GGA-PBEsol predicts that TiCo₂Sn (No. 123) (biaxially strained by -0.5% in the (001) plane) has a volume of 13.7 Å^3/atom. Experiment gives unstrained TiCo2Sn (Fm-3m) a volume of 13.91 Å³/atom (diffraction).